Q: What does HSE06 give for hexagonal ordered Si0.5Ge0.5 (space group P6_3mc, #186) ((10-10)-plane biaxial strain: +1%)?
A: The lowest zone-centre optic mode frequency (negative when imaginary) is 68.63 cm-1.

Task: estimate the optB88-vdW result for tetragonal Al3 As1 Sb2 (space group P-4m2, #115).
Answer: conduction-band effective mass 0.14 m_0

Task: estimate the PBEsol result for monoclinic Cu1 O6 Y3 (space group P2/m, #10).
Answer: enthalpy of formation -2.86 eV atom⁻¹

Q: What does rVV10 give for AlSnTe3 (space group P-31m)?
A: The atomic volume is 33.3 A^3/atom.

Task: estimate the HSE06 result for CsRb2AsF6 (space group R3) (remark: doubtful: two programs disagree under PBEsol).
Answer: c-axis lattice parameter 16.20 Å

Task: estimate the AM05 result for orthorhombic Fe1 Pt5 (space group Cmmm, #65).
Answer: magnetic moment 0.76 Bohr magnetons per atom

Task: estimate the B3LYP result for In3AlPAs3 (space group Pmm2).
Answer: calculated smallest valence-to-conduction band gap at the same k-point 0.945 eV

Q: What does PBEsol give for hexagonal Al1 Cu3 (space group P6_3/mmc, #194)?
A: The atomic volume is 12.0 A^3/atom.

Task: estimate the PBEsol result for tetragonal Au1 Ca2 Pd1 (space group P4/mmm, #123) (remark: without LO-TO splitting).
Answer: highest optical phonon frequency at Γ 209 cm-1

Task: estimate the r²SCAN+SOC result for hexagonal Al3 Au1 Si2 Y3 (space group P-62m, #189).
Answer: DOS within ~0.2 eV of E_F 0.474 states/eV per atom

Q: What does r2SCAN give for tetragonal Ni1 Pd1 Si1 (space group P4/nmm, #129)?
A: The DOS within ~0.2 eV of E_F is 0.131 states/eV per atom, the Drude plasma energy ħω_p averaged over directions is 3.678 eV, the intraband plasma frequency ω_p (E ∥ ab) is 3.777 eV, the ω_p ∥ c is 3.470 eV, the directionally averaged resistivity–mean free path product is 26.13 10⁻¹⁶ Ω m² and the ρ_0λ within the basal plane is 24.57 10⁻¹⁶ Ω m².

Q: What does HSE06 give for trigonal Cs1 F6 Li1 Zn1 (space group P312, #149)?
A: The lowest zone-centre optic mode frequency (negative when imaginary) is -459.1 cm-1.

Q: What does HSE06 give for LiZn2InO4 (space group I-42m)?
A: The lowest zone-centre optic mode frequency (negative when imaginary) is 132.3 cm-1.

Q: What does r2SCAN give for monoclinic Cd5 Pb1 Se6 (space group C2/m, #12) (remark: doubtful)?
A: The static ε_r is 48.3.

Task: estimate the MACE-MPA-0 (machine-learned potential) result for monoclinic Ge4 Mo1 Ta1 Ti6 (space group C2/m, #12).
Answer: atomic volume 15.8 A^3/atom

Q: What does r2SCAN give for tetragonal Cu2 O4 Si1 Zn1 (space group I-4, #82)?
A: The crystal density is 5.304 g/cc, the avg. NN distance r_NN is 1.795 Å, the cell parameter a is 4.553 Å, the c-axis lattice parameter is 8.595 Å and the average Cu-site bond length (4 nearest neighbors) is 2.102 Å.

Task: estimate the r2SCAN result for monoclinic Ga4 Se7 Sr1 (space group C2/c, #15).
Answer: atomic volume 28.3 A^3/atom

Task: estimate the PET-MAD-S 1.6 (machine-learned potential) result for orthorhombic aluminum(III) oxide (space group Pnnm, #58).
Answer: atomic volume 13.2 A^3/atom
Experimentally, Al2O3 (R-3c) has a volume of 8.50 Å³/atom (diffraction).

Task: estimate the HSE06 result for tetragonal Au1 Cu1 Ga2 Se4 (space group I-42m, #121).
Answer: enthalpy of formation -0.51 eV atom⁻¹

Q: What does PBEsol give for monoclinic Cd1 O4 Rb2 Zn2 (space group C2/m, #12)?
A: The enthalpy of formation is -1.30 eV atom⁻¹.

Task: estimate the HSE06 result for tetragonal Al3 Rh2 Ta1 (space group P4/mmm, #123).
Answer: atomic volume 14.2 A^3/atom

Task: estimate the PET-MAD-S 1.6 (machine-learned potential) result for monoclinic ordered Rb0.5K0.5AsF4 (space group C2, #5).
Answer: atomic volume 17.8 A^3/atom

Task: estimate the LDA (VWN) result for tetragonal Pd3 V1 (space group P4/mmm, #123).
Answer: DOS within ~0.4 eV of E_F 1.014 states/eV per atom

Task: estimate the PBEsol result for orthorhombic ordered AlP0.5As0.25Sb0.25 (space group Pmm2, #25) (remark: doubtful).
Answer: static ε_r 11.8

Q: What does SCAN give for cubic Ba6 S8 Sn1 (space group Fm-3m, #225) (remark: doubtful: it includes the strain energy of another functional's geometry)?
A: The enthalpy of formation is -2.01 eV atom⁻¹.

Task: estimate the WC result for RbMgBi (space group P4/nmm) (-2.25% biaxial strain in the (110) plane).
Answer: calculated smallest valence-to-conduction band gap at the same k-point 0.450 eV

Task: estimate the r2SCAN result for orthorhombic Au1 Ga1 Ni2 (space group Cmmm, #65).
Answer: DOS within ~0.2 eV of E_F 0.536 states/eV per atom, Fermi velocity averaged over the Fermi surface 4.235 10⁵ m/s, Drude plasma energy ħω_p averaged over directions 4.929 eV and directionally averaged resistivity–mean free path product 10.09 10⁻¹⁶ Ω m²

Task: estimate the PBE0+SOC result for SrCaNI (space group P-3m1).
Answer: calculated band-gap energy 3.71 eV

Task: estimate the PBEsol result for trigonal ordered Mg0.5Cd0.5S0.25Se0.75 (space group P3m1, #156) ((11-20)-plane biaxial strain: +2%) (remark: doubtful).
Answer: relative permittivity ε_r (electronic contribution, averaged over directions) 5.777 and zero-frequency electronic refractive index (directional average) 2.404

Q: What does HSE06@PBE give for rhombohedral N2 Na1 Sb1 (space group R-3m, #166)?
A: The calculated band-gap energy is 2.68 eV.

Task: estimate the r²SCAN+SOC result for KTiF2Cl2 (space group P4/mmm).
Answer: DOS within ~0.4 eV of E_F 0.359 states/eV per atom, max. atomic spin moment m_s 0.903 Bohr magnetons and maximum absolute m_orb over all atomic sites 0.027 Bohr magnetons

Task: estimate the SOGGA11-X result for Be4Se3O (space group P-43m) (+1% uniaxial strain along [110]).
Answer: calculated smallest valence-to-conduction band gap at the same k-point 4.474 eV